Crystal  Space group  Case  Method  Volume per atom [Å³/atom]  observed
orthorhombic CuLiSc4  Cmmm  -  PBEsol  19.9  -
Cd4Se3Te  Pmmm  -  PET-MAD-S 1.6 (machine-learned potential)  24.3  -
BaB2SnO6  R-3  -  PET-MAD-S 1.6 (machine-learned potential)  12.9  -
AuCu3  R-3m  -  MS-B86bl  12.9  AuCu3 (Pm-3m): volume = 13.08 Å³/atom (diffraction)
rhombohedral Cd3Mg2S5  R-3m  -  SevenNet-l3i5 (machine-learned potential)  19.8  -
tetragonal AuSbSn  P4/nmm  -  vdW-DF-C09  24.7  -
monoclinic Zn2As2O7  C2/m  under 15 GPa pressure  r2SCAN  10.7  Zn2As2O7 (C2/c) at ambient pressure: volume = 12.13 Å³/atom (240 K, diffraction)
rhombohedral CaSrO2  R-3m  -  LDA  14.6  -
MgAg2SiSe4  I-42m  -  HSE06  23.3  -
rhombohedral GaScRb2Br6  R-3  -  r2SCAN  34.7  -
CaSn2  P-3m1  +4.5% uniaxial strain along [11-20]  LDA  28.5  -
trigonal IrPbCsH6  P3m1  -  r2SCAN  15.7  -